Calculations on Sr3Pd3Ga2Sn in Ima2, no. 46 with r²SCAN yield a ΔEf of -0.7 eV per atom. Calculations on LaZn5 in F-43m, no. 216 with HSE06 yield a ΔEf of -0.1 eV per atom. In experiments on LaZn5 (P6/mmm), the formation enthalpy is -188.4 kJ/mol (powder, 298 K, solution calorimetry in liquid tin). Calculations on MnRh2SeO8 in P2/m with OFR2 (remark: doubtful: it includes the strain energy of another functional's geometry) yield a ΔEf of -1.0 eV per atom. Calculations on Ti8In in I4/mmm, no. 139 with AM05 (remark: doubtful: it includes the strain energy of another functional's geometry) yield a ΔEf of -0.1 eV per atom. Calculations on GaBiSe4 in Cmmm, no. 65 with SCAN+rVV10 (remark: doubtful: it relaxed to a cell whose proportions differ from the given one's by over 8%) yield a ΔEf of 0.0 eV per atom. Calculations on NbMo2PtTe8 in P2/m, no. 10 with r2SCAN+rVV10 yield a ΔEf of -0.2 eV per atom. With optPBE-vdW, we obtain for Hf2NbMn3 in R-3m, no. 166 a ΔEf of -0.2 eV per atom. With r²SCAN, we obtain for Mg4Nb2O9 in P-3c1, no. 165 a ΔEf of -3.1 eV per atom. In experiments on it, the formation enthalpy is -4424 kJ/mol (powder, DSC heat of reaction of MgO with Nb2O5). With PBEsol, we obtain for iron diboride in R-3m, no. 166 a ΔEf of -0.2 eV per atom. With MACE-MPA-0 (machine-learned potential), we obtain for Mn2Cu2N in P4/mmm, no. 123 a ΔEf of 0.2 eV per atom. With r2SCAN+D3(BJ)-ATM, we obtain for Cs2Li4UO6 in P-3m1 a ΔEf of -2.3 eV per atom. Calculations on MgZn2HgTe4 in I-4, no. 82 with PET-MAD-S 1.6+D3(BJ) (machine-learned potential) yield a ΔEf of -0.6 eV per atom. Calculations on Au2InGa4 in C2/m, no. 12 with PBEsol yield a ΔEf of -0.1 eV per atom. Calculations on CuBa2Fe2N3 in C2/c, no. 15 with MACE-MPA-0 (machine-learned potential) yield a ΔEf of -0.4 eV per atom. With HSE06, we obtain for Rh2NiAg3 in C2/m, no. 12 a ΔEf of 0.2 eV per atom. Calculations on Au5Zn4Al in P4/mmm, no. 123 with PBEsol yield a ΔEf of -0.3 eV per atom. With r²SCAN, we obtain for Mg2Cd2S3Se in C2, no. 5 a ΔEf of -1.2 eV per atom. Calculations on Ru3Ag2Co7 in P3m1, no. 156 with PET-OMat-S (machine-learned potential) yield a ΔEf of 0.2 eV per atom. Calculations on Ba2CoNi3P8 in P-4m2, no. 115 with HSE06 (remark: doubtful: it includes the strain energy of another functional's geometry) yield a ΔEf of -0.7 eV per atom. With HSE06, we obtain for BaHg2 in Imma (remark: doubtful: it includes the strain energy of another functional's geometry) a ΔEf of -0.5 eV per atom. With LAK, we obtain for NbSi in Cmmm, no. 65 a ΔEf of -0.3 eV per atom. Calculations on C10H5ClO3 in P-1, no. 2 with BEEF-vdW (remark: doubtful: it includes the strain energy of another functional's geometry) yield a ΔEf of -0.3 eV per atom. Calculations on TiNbF6 in Fm-3m, no. 225 with SCAN (remark: doubtful: it includes the strain energy of another functional's geometry) yield a ΔEf of -3.2 eV per atom. With OFR2, we obtain for ScZr2As in Cmcm, no. 63 a ΔEf of -0.8 eV per atom.